According to DFT-r2SCAN, Ir7Sn [Fm-3m] has a volume of 14.9 Å³/atom.

According to PET-OMat-S (machine-learned potential), Ag1 In3 Ni8 [R3m, #160] ((101̄0)-plane biaxial strain: +1%) has a volume of 13.9 Å³/atom.

At the DFT-HSE06 level, F1 H4 Na5 [R3̄m, #166] ((0001)-plane biaxial strain: -0.5%) shows a computed band gap of 4.75 eV.

According to DFT-r2SCAN, Cu1 In1 O6 Sn2 [R3, #146] has a volume of 12.4 Å³/atom.

According to MACE-MPA-0 (machine-learned potential), Cd5BeS5Te [P3m1] has an energy of formation of -0.57 eV/atom.

According to AK13, ScAl3N4 [R3m] (-2.25% biaxial strain in the (11-20) plane) has a computed band gap of 4.11 eV.

At the r2SCAN+rVV10 level, Ca1 O3 Pt1 [P6₃mc, #186] shows a computed smallest direct gap of 2.357 eV.

Measurements on Fe2B (I4/mcm) at ambient pressure find a volume of 9.24 Å³/atom (diffraction). According to PET-OMat-S (machine-learned potential), Fe2B [I4/mcm] (at 3 GPa) has a volume of 8.9 Å³/atom.

At the DFT-HSE06 level, Hf1 Mg1 Te4 Tl2 [I4̄2m, #121] shows a computed band gap of 1.64 eV.

According to HISS+SOC, C₄H₉Cl₂F₃O₃PSSb [P2₁/c, #14] has a computed band gap of 5.60 eV.

According to r2SCAN+rVV10, Hf2 Nb1 Se3 Te3 [P3m1, #156] ((0001)-plane biaxial strain: +2%) has a volume of 27.4 Å³/atom.

According to DFT-r2SCAN, Mo2 Ni1 [I4/mcm, #140] ((001)-plane biaxial strain: -0.8%) has a strain normal to the (001) plane of 0.764 %.

According to r2SCAN+D3(BJ), CH7Ga3O [P-1] (-3.6% biaxial strain in the (010) plane) (remark: doubtful) has a mean electron mass of 2.94 m_e.

According to PET-OMat-S (machine-learned potential), Ag2 Mn1 Sn1 [Fm3̄m, #225] has a lowest optical phonon at the zone centre (negative if imaginary) of 95.27 cm⁻¹.

According to DFT (LDA), Rh8Cu [I4/mmm] has a density of states within about 0.2 eV of the Fermi level of 1.706 states/eV per atom.

At the DFT-PBEsol level, In3LaAs2 [P-3m1] shows a density of states within about 0.2 eV of the Fermi level of 0.519 states/eV per atom.

According to DFT-PBEsol, La2 Mn3 Sn4 Zn1 [P4̄m2, #115] (remark: not the ground state) has a computed band gap of 0.00 eV.

According to DFT-r2SCAN, Ca1 Pd2 Pt1 [P4/mmm, #123] has a volume of 17.0 Å³/atom.

According to DFT-HSE06, Ti2SSe3 [P2/m] (remark: doubtful: it includes the strain energy of another functional's geometry) has an energy of formation of -1.19 eV/atom.

At the DFT-r2SCAN level, B2 Ce1 Ti2 [I4/mmm, #139] shows a volume of 14.4 Å³/atom.

According to DFT-r2SCAN, Ir2 U1 [Fd3̄m, #227] (remark: doubtful) has an energy of formation of -0.67 eV/atom.

At the r2SCAN-L level, C2H2N2Se [Pnma] shows a mean electron mass of 1.73 m_e.

According to MACE-MPA-0 (machine-learned potential), Cl6 Cs1 Re1 [R3̄m, #166] (at 2 GPa) has a volume of 28.7 Å³/atom.

At the DFT-PBEsol level, Fe1 O12 Y6 [R3̄, #148] shows a reflectance at 589 nm of 18.93 %, a refractive index at 589 nm of 2.183, an extinction coefficient at 589 nm of 0.799, a refractive index at 193 nm of 2.289 and an extinction coefficient at 193 nm of 0.651.